Calculated properties

triclinic RbPdAuCl4 (space group #2); r2SCAN; V/N: 30.8 Å³/atom
LaF3 (space group Fm-3m); PBE; V/N: 12.6 Å³/atom [expt.: LaF3 (P-3c1): volume = 13.69 Å³/atom (diffraction)]
cubic WMn (space group #221); r2SCAN; V/N: 13.9 Å³/atom
Na6O2Te (space group Fm-3m); PBE; V/N: 22.6 Å³/atom
orthorhombic BaNiAs2 (space group #51); r2SCAN; V/N: 26.2 Å³/atom
trigonal Cs2MnGaH6 (space group #164); r2SCAN; V/N: 15.7 Å³/atom
TlBiF4 (space group I41/amd); optB86b-vdW; V/N: 17.6 Å³/atom
monoclinic Sr2MnWO6 (space group #14); r2SCAN; V/N: 12.9 Å³/atom [expt.: volume = 12.92 Å³/atom (diffraction)]